Computed values

Within WC, tetragonal Cu3Ni (#123) is found to have a DOS near EF (about ±0.2 eV) of 0.556 states/eV per atom and an average band velocity magnitude at EF of 5.033 10⁵ m/s.

trigonal Al3Pt2 (#164) (+0.5% uniaxial strain along [0001]) was studied in DFT (r2SCAN), where its DOS near EF (about ±0.2 eV) equals 0.162 states/eV per atom, its Drude plasma energy ħω_p averaged over directions equals 5.523 eV, its ab-plane unscreened plasma frequency equals 6.028 eV, its intraband plasma energy for polarisation parallel to the c axis equals 4.341 eV, its ρ0λ averaged over transport directions equals 17.42 10⁻¹⁶ Ω m² and its bulk resistivity × MFP, basal plane equals 14.60 10⁻¹⁶ Ω m².

hexagonal N3VW2 (#187) was studied in RPBE, where its DOS near EF (about ±0.2 eV) equals 0.510 states/eV per atom.

rhombohedral AlInNSb (#160) was studied in DFT-PBEsol, where its DOS near EF (about ±0.2 eV) equals 0.235 states/eV per atom, its Drude plasma energy ħω_p averaged over directions equals 3.096 eV, its ab-plane unscreened plasma frequency equals 3.455 eV, its intraband plasma energy for polarisation parallel to the c axis equals 2.212 eV, its ρ0λ averaged over transport directions equals 33.02 10⁻¹⁶ Ω m² and its bulk resistivity × MFP, basal plane equals 27.29 10⁻¹⁶ Ω m².

Within PW91, rhombohedral In2Li3 (#166) is found to have a DOS near EF (about ±0.2 eV) of 0.222 states/eV per atom.

Within DFT-PBE, L12 In3Y is found to have a DOS near EF (about ±0.2 eV) of 0.447 states/eV per atom and an average band velocity magnitude at EF of 7.379 10⁵ m/s.

AuCd-type MoPt (+1.5% biaxial strain in the (010) plane) was studied in DFT (LDA), where its DOS near EF (about ±0.2 eV) equals 0.692 states/eV per atom, its average band velocity magnitude at EF equals 4.038 10⁵ m/s, its strain energy equals 12.41 meV atom⁻¹ and its half-trace of the in-plane stress tensor (compression negative) equals 9.698 GPa.

cubic NiTa3 (#221) was studied in DFT-PBE, where its DOS near EF (about ±0.2 eV) equals 1.176 states/eV per atom and its average band velocity magnitude at EF equals 3.519 10⁵ m/s.

nickeline (AsNi) was studied in DFT-PBEsol, where its DOS near EF (about ±0.2 eV) equals 0.565 states/eV per atom, its average band velocity magnitude at EF equals 5.377 10⁵ m/s, its Drude plasma energy ħω_p averaged over directions equals 6.516 eV, its ab-plane unscreened plasma frequency equals 6.466 eV, its intraband plasma energy for polarisation parallel to the c axis equals 6.617 eV and its ρ0λ averaged over transport directions equals 8.124 10⁻¹⁶ Ω m².

Within DFT-PBEsol, A15 Mo3Al (Pm-3n) (at 12 GPa) is found to have a DOS near EF (about ±0.2 eV) of 0.374 states/eV per atom.

Pb (Fm-3m) was studied in PBEsol+SOC, where its DOS near EF (about ±0.2 eV) equals 0.508 states/eV per atom and its average band velocity magnitude at EF equals 13.52 10⁵ m/s.

tetragonal SSn (#131) (on the lattice of PtS) was studied in DFT-PBEsol, where its DOS near EF (about ±0.2 eV) equals 0.517 states/eV per atom.

Within DFT-PBE, ScAs (Fm-3m) (on the lattice of ScS) is found to have a DOS near EF (about ±0.2 eV) of 0.134 states/eV per atom, an isotropic shear modulus μ (Hill approximation) of 71.85 GPa, an E_Hill of 185.9 GPa, a C11 of 355.1 GPa, a C12 of 48.12 GPa and a C44 of 40.84 GPa.

Within DFT-PBEsol, tetragonal ordered Hf0.75Zr0.25N (#123) is found to have a DOS near EF (about ±0.2 eV) of 0.295 states/eV per atom, an isotropic shear modulus μ (Hill approximation) of 169.5 GPa, an E_Hill of 424.4 GPa, a C11 of 496.3 GPa, a C12 of 233.8 GPa and a C13 of 120.0 GPa.

rhombohedral CTi2 (#166) was studied in DFT-PBEsol, where its DOS near EF (about ±0.2 eV) equals 0.600 states/eV per atom, its average band velocity magnitude at EF equals 2.989 10⁵ m/s, its Drude plasma energy ħω_p averaged over directions equals 3.682 eV, its ab-plane unscreened plasma frequency equals 4.008 eV, its intraband plasma energy for polarisation parallel to the c axis equals 2.922 eV and its ρ0λ averaged over transport directions equals 12.33 10⁻¹⁶ Ω m².

Within DFT (r2SCAN), purple plague (AuAl2) (Fm-3m) is found to have a DOS near EF (about ±0.2 eV) of 0.292 states/eV per atom and an average band velocity magnitude at EF of 11.31 10⁵ m/s.

Within rev-vdW-DF2, cubic AlCSc3 (#221) (on the lattice of Ti3AlC) (remark: doubtful) is found to have a DOS near EF (about ±0.2 eV) of 0.239 states/eV per atom.

Within DFT (LDA), tetragonal OsS2 (#136) is found to have a DOS near EF (about ±0.2 eV) of 0.278 states/eV per atom.

Within DFT-PBEsol, hexagonal HfMoN2 (#187) is found to have a DOS near EF (about ±0.2 eV) of 0.612 states/eV per atom, an average band velocity magnitude at EF of 2.859 10⁵ m/s, an isotropic shear modulus μ (Hill approximation) of 133.4 GPa, an E_Hill of 350.2 GPa, a C11 of 503.2 GPa and a C12 of 202.5 GPa.

Within DFT (r2SCAN), Ta (Im-3m) (+1% biaxial strain in the (001) plane) is found to have a DOS near EF (about ±0.2 eV) of 1.268 states/eV per atom, an average band velocity magnitude at EF of 6.086 10⁵ m/s, a Drude plasma energy ħω_p averaged over directions of 8.745 eV, an ab-plane unscreened plasma frequency of 8.651 eV, an intraband plasma energy for polarisation parallel to the c axis of 8.930 eV and a ρ0λ averaged over transport directions of 4.383 10⁻¹⁶ Ω m². As measured, unstrained Ta (Im-3m) has a plasma energy of 7.2 eV (295 K, Drude fit) and a plasma energy of 6.2 eV.

Within DFT-PBEsol, cubic InPd (#221) is found to have a DOS near EF (about ±0.2 eV) of 0.346 states/eV per atom, an average band velocity magnitude at EF of 10.05 10⁵ m/s, a Drude plasma energy ħω_p averaged over directions of 7.791 eV and a ρ0λ averaged over transport directions of 8.869 10⁻¹⁶ Ω m².

Within DFT-PBE, B2 MgY (#221) (+2.4% uniaxial strain along [110]) is found to have a DOS near EF (about ±0.2 eV) of 1.234 states/eV per atom and an average band velocity magnitude at EF of 2.875 10⁵ m/s.

Within DFT-PBEsol, δ-TiCu (P4/mmm) is found to have a DOS near EF (about ±0.2 eV) of 1.227 states/eV per atom and an average band velocity magnitude at EF of 3.856 10⁵ m/s.

Within DFT-PBEsol, rocksalt CHf (-3% uniaxial strain along [001]) is found to have a DOS near EF (about ±0.2 eV) of 0.138 states/eV per atom, a Drude plasma energy ħω_p averaged over directions of 3.579 eV, an ab-plane unscreened plasma frequency of 3.600 eV, an intraband plasma energy for polarisation parallel to the c axis of 3.536 eV, a ρ0λ averaged over transport directions of 27.60 10⁻¹⁶ Ω m² and a bulk resistivity × MFP, basal plane of 27.01 10⁻¹⁶ Ω m².

Within LDA (VWN), hexagonal ordered Ta0.5Nb0.5N (#187) (on the lattice of TaNbC2) (remark: doubtful) is found to have a DOS near EF (about ±0.2 eV) of 0.100 states/eV per atom.

Ta2NbCN2 (P-6m2) was studied in DFT-PBEsol, where its DOS near EF (about ±0.2 eV) equals 0.395 states/eV per atom, its isotropic shear modulus μ (Hill approximation) equals 217.8 GPa, its E_Hill equals 536.6 GPa, its C11 equals 606.9 GPa, its C12 equals 208.2 GPa and its C13 equals 137.3 GPa.

Within DFT (r2SCAN), 211 MAX phase AlCNb2 (at 6 GPa) is found to have a DOS near EF (about ±0.2 eV) of 0.347 states/eV per atom.

Within DFT-PBE, tetragonal ordered Ta0.25Nb0.75 (#123) is found to have a DOS near EF (about ±0.2 eV) of 1.475 states/eV per atom and an average band velocity magnitude at EF of 4.846 10⁵ m/s.

fcc Pt was studied in AM05, where its DOS near EF (about ±0.2 eV) equals 1.751 states/eV per atom, its average band velocity magnitude at EF equals 4.407 10⁵ m/s, its isotropic shear modulus μ (Hill approximation) equals 69.25 GPa, its E_Hill equals 192.6 GPa, its C11 equals 365.8 GPa and its C12 equals 256.4 GPa. Experiment gives it a shear modulus of 61 GPa (fcc, commercial purity), a Young's modulus of 173 GPa (293 K, 99.9% Pt), a C11 of 347 GPa (fcc) and a C12 of 250.7 GPa (fcc, 298 K).

tetragonal C2HfTa (#123) was studied in DFT-PBE, where its DOS near EF (about ±0.2 eV) equals 0.261 states/eV per atom and its average band velocity magnitude at EF equals 8.186 10⁵ m/s.

Within LDA (VWN), hexagonal Tl (#194) is found to have a DOS near EF (about ±0.2 eV) of 0.430 states/eV per atom and an average band velocity magnitude at EF of 10.87 10⁵ m/s.

Within DFT (r2SCAN), body-centered cubic Rb is found to have a DOS near EF (about ±0.2 eV) of 0.826 states/eV per atom, an average band velocity magnitude at EF of 8.181 10⁵ m/s, a Drude plasma energy ħω_p averaged over directions of 3.809 eV and a ρ0λ averaged over transport directions of 26.63 10⁻¹⁶ Ω m². In the lab, it shows a plasma energy of 3.65 eV (from optical plasma edge, core polarisation neglected).